First-principles data

crystal & space group & system & functional & remark & ionization potential [eV] & experimental value \\
\hline
ordered InSe$_{0.5}$S$_{0.5}$ & R3m, No. 160 & two-dimensional crystal, 3 layers & r2SCAN+D3(BJ) & doubtful & 6.0 & - \\
(10-10) wurtzite AlN surface & P6$_{3}$mc, No. 186 & 8.0 Å film & LDA & - & 5.9 & AlN (P63mc): ionisation energy 9.5 eV (air-exposed epitaxial film, unchanged after sputter and anneal, synchrotron ARUPS) \\
(0001) hexagonal LaCl$_{3}$ surface & - & 6.5 Å film & HSE06 & - & 7.7 & - \\
Mo$_{3}$S$_{5}$Se & Cm, No. 8 & two-dimensional crystal, 1 layer & HSE06@PBE & doubtful & 6.1 & - \\
(10-10) CdZn$_{2}$Mg$_{3}$O$_{6}$ surface & P31m, No. 157 & 10.0 Å film & r2SCAN & - & 6.1 & - \\
Bi$_{3}$SbTe$_{6}$ & Cm, No. 8 & two-dimensional crystal, 1 layer & HSE06 & - & 5.6 & - \\
WS$_{2}$ & P6$_{3}$/mmc, No. 194 & two-dimensional crystal, 4 layers & LDA & - & 5.3 & WS2 (R3m): ionisation energy 5.74 eV (film, 1 layer) \\
Zr$_{2}$Hf$_{4}$Se$_{11}$S & - & two-dimensional crystal & r2SCAN & - & 5.9 & - \\
(001) NaCl-type CaS surface & - & 8.5 Å film & AM05 & - & 4.8 & - \\
Be$_3$ZnSTeSe$_2$(010) slab & #8 & 7.6 Å thick film & r2SCAN+D4 & - & 6.4 & - \\
(11-20) CaKCO$_{3}$F surface & P-6m2, No. 187 & 12.9 Å film & vdW-DF2 & - & 5.9 & - \\
MoSeS & - & two-dimensional crystal & r2SCAN & doubtful & 5.9 & - \\
rhombohedral MoSe$_{2}$ & - & two-dimensional crystal, 4 layers & LDA & doubtful & 5.3 & - \\
(110) Ta$_{2}$O$_{5}$ surface & Cmmm, No. 65 & 11.1 Å film & HSE06@PBE & - & 7.7 & - \\
ordered GaSe$_{0.75}$S$_{0.25}$ & Cm, No. 8 & two-dimensional crystal, 1 layer & rev-vdW-DF2 & doubtful & 6.1 & - \\
(11-20) ordered In$_{0.2}$Ga$_{0.8}$As surface & R3m, No. 160 & 6.1 Å film & LDA & - & 5.1 & - \\
(010) ordered CdSe$_{0.4}$Te$_{0.6}$ surface & Cm, No. 8 & 9.1 Å film & HSE06 & - & 6.0 & - \\
(11-20) CdSe surface & P6$_{3}$/mmc, No. 194 & 8.1 Å film & PBE & - & 5.9 & CdSe (P63mc): ionisation energy 6.62 eV (photoemission) \\
WSeTe & P63mc & sheet, 1 layer & PBE+D3(BJ) & doubtful & 5.2 & - \\
(110) ZnTe surface & F-43m, No. 216 & 8.7 Å film & PBE & - & 5.2 & ionisation energy 5.76 eV ((110) face) \\
ZrO2 & P42/nmc & (100) surface, 7.1 Å film & LDA & - & 6.1 & - \\
(111) cubic SnMg$_{2}$ surface & - & 7.8 Å film & PBEsol+D3(BJ) & - & 3.6 & - \\
MnCl$_{3}$ & P3$_{2}$12, No. 153 & two-dimensional crystal, 2 layers & LDA & not the ground state & 6.8 & - \\
ZrSn2Se5S & - & sheet & PBE & - & 5.9 & - \\